{"compound": "Zr3Si3N8", "space_group": "P-6", "system": "+0.8% biaxial strain in the (0001) plane", "method": "PET-MAD-S 1.6 (machine-learned potential)", "energy difference ΔE with respect to the unstrained lattice [meV/atom]": 1.277, "half-trace of the in-plane stress tensor (compression negative) [GPa]": 1.969}
{"compound": "ordered WS0.5Se1.5", "space_group": "C2/m", "method": "r2SCAN+D3(BJ)", "atomic volume [Å³/atom]": 20}
{"compound": "AlNbO4", "space_group": "Cmmm", "system": "+3% uniaxial strain along [001]", "method": "LDA", "maximum first-shell Nb–neighbour separation r_max [Å]": 1.990, "mean ε_trans [%]": -0.945}
{"compound": "Sr2ZrRuO6", "space_group": "P4/mmm", "system": "-1% uniaxial strain along [001]", "method": "PBEsol", "spin polarization ratio near the Fermi energy [%]": -1.30, "uniaxial stress σ (positive in tension) [GPa]": -2.956}
{"compound": "LiAg3Ir2O6", "space_group": "C2/m", "system": "-2% uniaxial strain along [010]", "method": "PBE", "net magnetization [μB per atom]": 0.2}
{"compound": "Li5Mn2Ni5O12", "space_group": "C2", "method": "PBE+U", "lattice constant a [Å]": 5.047, "unit cell dimension b [Å]": 8.832, "unit-cell edge length c [Å]": 9.708, "angle β between the conventional lattice vectors a and c [°]": 100.0}
{"compound": "PtPd2Ni3Si3", "space_group": "Amm2", "method": "MACE-MPA-0 (machine-learned potential)", "compression modulus [GPa]": 181}
{"compound": "MnFe3", "space_group": "C2/m", "system": "+4.5% uniaxial strain along [001]", "method": "PBE", "net magnetization [μB per atom]": 0.0}
{"compound": "chalcopyrite BeSiN2", "space_group": "I-42d", "system": "+1.6% uniaxial strain along [001], other dimensions held", "method": "PBEsol", "total (electronic + ionic) dielectric constant": 9}
{"compound": "bcc Fe", "method": "LDA", "compression modulus [GPa]": 244, "measured": "bulk modulus 168 GPa (α, 300 K)"}
{"compound": "C15 MgZn2", "space_group": "Fd-3m", "system": "-3% biaxial strain in the (001) plane", "method": "PBEsol", "atomic volume [Å³/atom]": 15, "measured": "unstrained MgZn2 (P63/mmc): volume 16.23 Å³/atom (diffraction)"}
{"compound": "TiNbSi2", "space_group": "Immm", "system": "-0.5% biaxial strain in the (001) plane", "method": "PET-MAD-S 1.6 (machine-learned potential)", "atomic volume [Å³/atom]": 15}
{"compound": "MnFeAsCl", "space_group": "P3m1", "system": "at 4 GPa", "method": "PBEsol", "mean Fermi speed [10⁵ m/s]": 2.449, "largest local spin magnetic moment μ_spin [Bohr magnetons]": 3.450}
{"compound": "Ta3W2C5", "space_group": "I4/mmm", "system": "at 4 GPa", "method": "PBE", "volumetric strain [%]": -1.148}
{"compound": "ScTiCo4", "space_group": "F-43m", "system": "on the lattice of ScZrCo4", "method": "r2SCAN", "remark": "doubtful", "net magnetization [μB per atom]": 0.6}
{"compound": "SnPbGe2", "space_group": "P-4m2", "system": "-0.75% uniaxial strain along [100]", "method": "LDA", "energy difference ΔE with respect to the unstrained lattice [meV/atom]": 0.364, "uniaxial stress σ (positive in tension) [GPa]": -0.589}
{"compound": "tetrataenite (NiFe)", "method": "PBE", "density of electronic states g(E) within roughly 0.2 eV on either side of the Fermi level [states/eV per atom]": 0.638, "mean Fermi speed [10⁵ m/s]": 4.636, "spin polarization ratio near the Fermi energy [%]": -46.49, "largest local spin magnetic moment μ_spin [Bohr magnetons]": 2.659, "isotropic shear modulus μ (Hill approximation) [GPa]": 86.87, "E_VRH [GPa]": 227.5, "measured": "Fe0.5Ni0.5 (alloy, Fm-3m): ordered moment 2.54 μB (single crystal, for Fe, 300 K, disordered, neutron scattering)"}
{"compound": "Sn5CdO6", "space_group": "Pm", "system": "on the lattice of Sn5ZnO6", "method": "PBE+D3(BJ)", "density of electronic states g(E) within roughly 0.4 eV on either side of the Fermi level [states/eV per atom]": 0.098}
{"compound": "GdRu2Ge2", "space_group": "I4/mmm", "method": "PBEsol", "atomic volume [Å³/atom]": 17}
{"compound": "BaPbSn2O6", "space_group": "I-42m", "system": "+1.5% biaxial strain in the (001) plane", "method": "PBE", "effective mass of electrons [m0]": 0.48}
{"compound": "VPt2Se4Te2", "space_group": "P-3m1", "system": "at 4 GPa", "method": "vdW-DF-cx", "density of electronic states g(E) within roughly 0.2 eV on either side of the Fermi level [states/eV per atom]": 0.468, "spin polarization ratio near the Fermi energy [%]": 68.21, "largest local spin magnetic moment μ_spin [Bohr magnetons]": 1.686}
{"compound": "In2Ga3AlAs6", "space_group": "Cm", "method": "PET-OMat-S (machine-learned potential)", "E_f [eV atom⁻¹]": -0.3}
{"compound": "ordered Si0.5Ge0.5", "space_group": "R-3m", "method": "LAK", "calculated smallest direct gap [eV]": 1.162}
{"compound": "MgSnN2", "space_group": "P3m1", "system": "at 16 GPa", "method": "PBE", "remark": "doubtful: the gap is so narrow that the bands may be crossed or inverted", "calculated smallest direct gap [eV]": 0.118, "measured": "MgSnN2 (alloy, Fm-3m) at ambient pressure: band gap 2.3 eV"}
{"compound": "BiMn2VO7", "space_group": "Cm", "system": "-2% biaxial strain in the (001) plane", "method": "PBE", "lattice constant a [Å]": 7.206, "unit cell dimension b [Å]": 6.981, "unit-cell edge length c [Å]": 5.467, "density ρ [g/cm³]": 5.931, "average distance from each atom to its closest neighbor [Å]": 1.849, "shortest bond length from Mn to its first coordination sphere [Å]": 1.883}
{"compound": "ordered In0.5Ga0.5", "space_group": "Aem2", "method": "PBE", "atomic volume [Å³/atom]": 25}
{"compound": "Mg3Cd3SeTe5", "space_group": "P3m1", "method": "LDA", "remark": "doubtful: it includes the strain energy of another functional's geometry", "E_f [eV atom⁻¹]": -0.6}
{"compound": "GeSnSe4", "system": "sheet, +2.4% biaxial strain in its plane", "method": "PET-OMAD-S (machine-learned potential)", "energy difference ΔE with respect to the unstrained lattice [meV/atom]": 11.56, "mean normal membrane stress (tension positive) [N/m]": 1.819}
{"compound": "ZnTe", "system": "+1.6% uniaxial strain along [001]", "method": "GLLB-SC", "calculated E_gap [eV]": 1.7, "measured": "unstrained ZnTe (cubic, F-43m): band gap 2.25 eV (300 K)"}
{"compound": "IrCo2Ni", "space_group": "Pmm2", "method": "r2SCAN", "remark": "doubtful: it includes the strain energy of another functional's geometry", "E_f [eV atom⁻¹]": 0.0}
{"compound": "Cr3Si-type V3Co", "system": "on the lattice of V3Rh", "method": "LDA", "largest local spin magnetic moment μ_spin [Bohr magnetons]": 0.000}
{"compound": "Pb2FeBiO6", "space_group": "Fm-3m", "system": "at 4 GPa", "method": "PBE", "density of electronic states g(E) within roughly 0.2 eV on either side of the Fermi level [states/eV per atom]": 0.060, "spin polarization ratio near the Fermi energy [%]": -71.14, "largest local spin magnetic moment μ_spin [Bohr magnetons]": 2.575}